At the G0W0 from r2SCAN, before the exciton level, BaZrSe$_{3}$ (space group Pnma) shows a calculated G0W0 band gap without excitonic effects of 1.63 eV. At the HSE06 level, GaAl2V3O12 (space group C2) shows a net spin moment of 0.00 μB per atom. According to r2SCAN+U+rVV10, FeWCl$_{6}$ (space group Pmma) has a max. atomic moment of 4.05 μ_B, a net magnetization of 0.00 T and a magnetic energy difference ΔE = E$_{other}$ − E$_{FM}$ (lowest-energy other order) of -147 meV per magnetic atom. At the PBEsol+DMFT at 600 K with a fixed double counting level, rock-salt VN (double counting: fixed, bands: pbesol, kelvin: 600) shows a spectral weight on magnetic ions normalised to the total at the poorer edge of the DMFT energy gap, assigned 0 if there is no gap or a broad band sets it of 0.00 %. According to GGA-PBEsol, Fe$_{5}$Ni$_{2}$Be$_{6}$ (space group R$\bar{3}$m) has a net spin moment of 0.65 μB per atom. At the r2SCAN linear response level, L12 FeNi3 (space group Pm-3m) (transition: Curie) shows a mean-field T$_{C}$ from linear-response exchange parameters of 1741 K, a Weiss constant θ from linear-response J$_{ij}$ of 1741 K and an energy width of the spin-wave dispersion from a linear-response (LR) calculation of 247 meV. At the r²SCAN level, Ba$_{2}$AsI (space group R$\bar{3}$m) shows a bulk modulus of 26 GPa. At the r²SCAN level, CoPt3 (space group Pm-3m) shows an average volume per atom of 14.5 Å³/atom. When it is measured, the volume is 14.06 Å³/atom (diffraction). At the r²SCAN level, Ti7MnAl24 (space group Pm-3m) shows a bulk modulus of 113 GPa. At the PBEsol+DMFT at 600 K with a fixed double counting, paramagnetic level, HfTi$_{3}$ (space group R$\bar{3}$m) (double counting: fixed, bands: pbesol, kelvin: 600) shows a band gap of the paramagnetic state from DMFT of 0.0 eV, a DMFT mass enhancement 1/Z of 1.34, a DMFT electronic specific heat coefficient per formula unit of 24.8 mJ/(mol K²), a largest long-time local moment (z component, paramagnetic DMFT) of 0.63 μ_B and a maximum instantaneous local moment along a single axis (DMFT) of 1.77 μ_B. According to r²SCAN, CoTiN2 (space group P3m1) has a calculated density of 5.54 g/cm3, an energy above the convex hull of competing phases of 122 meV atom⁻¹, an energy of cohesion of 5.62 eV/atom and a density of states at the Fermi level of 0.15 per eV per atom. According to r2SCAN+rVV10, InSnSiN3 (space group Pna21) has a net spin moment of 0.00 μB per atom. According to PET-OMat, harmonic, on a structure that the potential relaxed and DFT didn't, Sm4EuNi3C (space group Cmcm) has a frequency of the softest zone-centre optic mode with a machine-learning interatomic potential (negative when imaginary) of -201 1/cm, a maximum phonon frequency at Γ from a machine-learned interatomic potential (no NAC) of 448 1/cm, a lowest vibrational wavenumber among modes that double the unit cell (machine-learned force field, negative when imaginary) of -201 1/cm, a MLIP minimum phonon frequency ω$_{min}$ (negative if imaginary, otherwise 0) of -201 1/cm and an upper limit of the phonon spectrum predicted by an ML potential of 448 1/cm. According to r2SCAN+U, MnPoO$_{3}$ (space group Ibca) has a formation enthalpy of -1.46 eV/atom. According to r2SCAN+rVV10, NbTe$_{2}$ (space group P6$_{3}$/mmc) has an average volume per atom of 27.8 Å³/atom. Experiment gives NbTe2 (C2/m) a volume of 26.20 Å³/atom (diffraction). According to r²SCAN, Fe$_{2}$Se$_{3}$ (space group R$\bar{3}$c) has a bulk modulus of 71 GPa.